DFT results

At the DFT (r2SCAN) level, KLiPu2O4 (Cmcm) shows a ΔE_hull of 13 meV per atom, a cohesive energy per atom of 5.33 eV per atom, a mass per unit volume of 7.99 g/cm^3 and a formation enthalpy with spin-orbit coupling of -2.774 eV per atom.
At the DFT (r2SCAN) level, Ca₃Pd₇Bi₄ (#12) shows an average Bader volume of Ca of 14.3 Å^3, an average Bader volume of Pd of 21.9 Å^3 and an average Bader volume of Bi of 27.2 Å^3.
Experimentally, FeN (F-43m) has a volume of 9.99 Å³/atom (diffraction). According to DFT (r2SCAN), FeN (#59) has a cell volume per atom of 11.7 Å^3/atom.
At the r2SCAN + spin-orbit coupling level, K₂HgSnSe₄ (#121) shows a spin-orbit-induced spin splitting in the valence band of 0.00 meV, a valence-band spin-splitting coefficient α of 0.05 eV Å and a conduction-band spin splitting of 1 meV.